We ran r2SCAN on NiWSe4 [P2/c] and found that its density is 8.036 g/cm³, its mean distance to the nearest neighbour is 2.422 Å, its lattice constant a is 5.432 Å, its lattice constant b is 6.978 Å, its lattice constant c is 6.090 Å and its β of the conventional cell is 91.53 °.
We ran HSE06 on Ca2GaSi [Amm2] and found that its density of states within about 0.2 eV of the Fermi level is 0.224 states/eV per atom and its mean Fermi velocity is 5.721 10⁵ m/s.
We ran SevenNet-0 (machine-learned potential) on Bi4Se3O4 [Amm2] and found that its volume is 20.3 Å³ per atom.
When InGa2BP4 [R3m] (+0.5% biaxial strain in the (0001) plane) is calculated with r2SCAN (remark: without LO-TO splitting), the highest zone-center phonon frequency is 725 cm⁻¹.
We ran mBEEF on PtNiAl2 [I-4m2] and found that its density of states within about 0.2 eV of the Fermi level is 0.223 states/eV per atom, its mean Fermi velocity is 8.159 10⁵ m/s and its energy relative to the Fm-3m structure is 67.87 meV/atom.
We ran r2SCANh on GdAlO3 [R-3c] and found that its calculated band gap is 6.30 eV. Experiment gives GdAlO3 (Pnma) an optical gap of 7.08 eV (host exciton energy).
When In2Ga2PSbAsN [Pm] is calculated with PET-OMat-S (machine-learned potential), the shear modulus (Hill average) is 29.42 GPa, the Young's modulus (Hill average) is 75.82 GPa, the highest zone-centre vibration of the computed cell is 454.7 cm⁻¹, the energy of mixing from In2Ga2PSbAs2 and In2Ga2PSbN2 in the Pm structure is 34.93 meV/atom, the Poisson's ratio (Hill average) is 0.289 and the Vickers hardness (empirical estimate) is 4.443 GPa.
We ran PBEsol on MgBePb2P4 [I-4] (remark: doubtful: the gap is so narrow that the bands may be inverted) and found that its mean electron effective mass is 0.21 electron masses.
When In2GaP3 [I-4m2] is calculated with PBEsol, the volume is 23.5 Å³ per atom.
We ran mBJ on ScGaAlN3 [P3m1] and found that its hole mass (harmonic mean over directions) is 0.808 m_e.
When Ta2S5 [C2/c] is calculated with SevenNet-l3i5+D3(BJ) (machine-learned potential), the lowest optical phonon at the zone centre (negative if imaginary) is 47.56 cm⁻¹.
When HfTiMnAu [P4mm] is calculated with PET-OMat-S (machine-learned potential), the volume is 16.4 Å³ per atom.
When ordered Hg0.2Zn0.8Te [Imm2] is calculated with r2SCAN, the calculated smallest direct gap is 1.135 eV.
When Sn2Ge5C [Cmm2] (under biaxial strain of +1.6% in the (100) plane, other dimensions fixed) is calculated with r2SCAN, the mean distance to the nearest neighbour is 2.321 Å, the shortest distance from Ge to its first shell of neighbours is 2.149 Å and the longest distance from Ge to its first shell of neighbours is 2.625 Å.
When CdSe [Fm-3m] (at 1 GPa) is calculated with r2SCAN, the lattice constant a is 5.665 Å, the density is 6.991 g/cm³, the mean distance to the nearest neighbour is 2.833 Å, the shortest distance from Se to its first shell of neighbours is 2.833 Å, the longest distance from Se to its first shell of neighbours is 2.833 Å and the change in volume is -1.356 %. Experimentally, CdSe (hexagonal 6mm, P63mc) at ambient pressure has a density of 5684 kg/m³.
When InBiTe2 [R-3m] is calculated with rev-vdW-DF2, the bulk modulus is 31 GPa.
We ran AM05 on SrPdAl3 [I4mm] and found that its formation energy is -0.48 eV per atom.
We ran r2SCAN on MnGa2S4 [I-4] (+3% biaxial strain in the (001) plane) and found that its lowest optical phonon at the zone centre (negative if imaginary) is 107.3 cm⁻¹.
When ordered AlTe0.25Se0.25S0.5 [R3m] is calculated with HSE06+D3(BJ), the volume is 23.6 Å³ per atom.
We ran rMS-RPBEl on TaV5W2 [I4/mmm] and found that its volume is 14.5 Å³ per atom.
We ran rVV10 on Mg2PbSiSb4 [I-4] (remark: doubtful: it includes the strain energy of another functional's geometry) and found that its formation energy is -0.01 eV per atom.
We ran r2SCAN on GdGa3O6 [R3] (uniaxially strained by +1.2% along [0001]) and found that its net magnetic moment is 0.70 μB per atom.
When NaScOsH6 [F-43m] (on the lattice of NaLaOsH6) is calculated with HSE06, the calculated band gap is 3.28 eV.
When Mo4Pd [Fmmm] is calculated with PET-OMat-S (machine-learned potential), the lowest optical phonon at the zone centre (negative if imaginary) is -69.34 cm⁻¹.
We ran MS2 on SrInClBr2 [P21/m] (-2.4% biaxial strain parallel to (001)) and found that its calculated band gap is 2.89 eV.
We ran r2SCAN+D3(BJ)-ATM on PoTeCl2 [C2/m] (remark: doubtful) and found that its hole mass (harmonic mean over directions) is 0.524 m_e.
When AlCu3 [R-3m] is calculated with r2SCAN, the lattice constant a is 5.144 Å, the lattice constant c is 6.325 Å, the density is 7.481 g/cm³, the mean distance to the nearest neighbour is 2.572 Å and the mean distance from Al to its 12 nearest neighbours is 2.575 Å.
We ran r2SCAN on Y2Pt3AuAl2 [P3m1] and found that its resistivity at 300 K is 21.8 μΩ cm.
When ordered CuTa0.25Nb0.75O3 [C2] is calculated with HSE06, the highest zone-centre vibration of the computed cell is 930.8 cm⁻¹ and the energy of mixing from CuNbO3 and CuTaO3 in the C2/m structure is -1.892 meV/atom.
When BSi2As [I-42d] (+1.5% biaxial strain in the (001) plane, other dimensions held) is calculated with HSE06, the lowest optical phonon at the zone centre (negative if imaginary) is 158.6 cm⁻¹.
When PbHgSSe [P3m1] is calculated with PET-OMAD-S (machine-learned potential), the lowest optical phonon at the zone centre (negative if imaginary) is 35.17 cm⁻¹.
We ran PBEsol on TiNbSi2As2 [P4mm] and found that its volume is 15.6 Å³ per atom.